DFT results

PET-OMat-S (machine-learned potential) predicts that rock-salt silver chloride has an isotropic aggregate VP of 3.102 km/s, a vt (polycrystal) of 1.202 km/s and a Debye temperature from elastic constants of 144.8 K. In the lab, it shows a longitudinal speed of sound of 3.114 km/s (rock salt, 295 K, Hill average of single-crystal elastic constants, ultrasonic pulse), a transverse speed of sound of 1.206 km/s (rock salt, 300 K, Hill average of single-crystal constants, ultrasonic pulse) and a Debye temperature of 183 K (298 K, calorimetric, fitted to room-temperature data).

BLYP predicts that tetragonal PdFe (space group P4/mmm) (on the lattice of NiFe) has a magnetization M of 0.63 μB per atom. Measurements on unstrained PdFe (CuAu (L1_0) type, ordered, P4/mmm) find a saturation moment per atom of 1.52 μB (290 K, magnetization).

HSE06 gives a nanosheet of BePS3 a calculated smallest valence-to-conduction band gap at the same k-point of 3.095 eV.

PBEsol predicts that MoSi2-type FeAl2 has a cell volume per atom of 12.5 Å^3/atom.

PBE predicts that rhombohedral Cs4PbCl6 (space group R-3c) has a unit cell dimension a of 13.46 Å, a lattice constant c of 16.82 Å, a theoretical density of 3.590 g cm⁻³, an avg. NN distance rNN of 3.162 Å, a d_min(Pb–first shell) of 2.923 Å and a distance from Pb to its farthest first-shell neighbor of 2.923 Å. Experiment gives it a = 13.182, c = 16.641 Å.

PBEsol predicts that WO3 (space group P21/c) (remark: doubtful) has an avg. NN distance rNN of 1.791 Å.

PBE+D3(BJ) predicts that rhombohedral zirconium nitride iodide (ZrNI) (space group R-3m) (-1% biaxial strain in the (0001) plane) has an effective mass of electrons of 0.87 m_0.

mBJ predicts that hexagonal silica (SiO2) (space group P6_222) (+1.5% biaxial strain in the (0001) plane) has a calculated smallest valence-to-conduction band gap at the same k-point of 8.534 eV. Measurements on unstrained SiO2 (P42/mnm) find an optical gap of 8.75 eV (single crystal, 290 K, optical absorption threshold).

PET-OMat-S (machine-learned potential) predicts that orthorhombic Fe6CoNi (space group Amm2) has a Hill shear modulus of 71.09 GPa, an E_VRH of 186.2 GPa, a Poisson's ratio νH in the Hill approximation of 0.310, an isotropic aggregate VP of 5.622 km/s, a vt (polycrystal) of 2.952 km/s and a Debye temperature from elastic constants of 435.2 K.

MACE-MPA-0 (machine-learned potential) predicts that tetragonal AuCuFe2P2 (space group P-4m2) (remark: without LO-TO splitting) has a highest-frequency Γ mode without LO–TO splitting of 306 1/cm.

LDA gives rhombohedral ordered Ga0.5Al0.5N (space group R3m) (R3m order with 12% unlike pairs) (remark: doubtful: it includes the strain energy of another functional's geometry) a total energy minus that of the R3m configuration in which 38% of pairs are unlike of 0.999 meV/atom.

LDA gives alpha-iron a cell volume per atom of 10.5 Å^3/atom. Measurements on it find a volume of 11.77 Å³/atom (300 K, diffraction).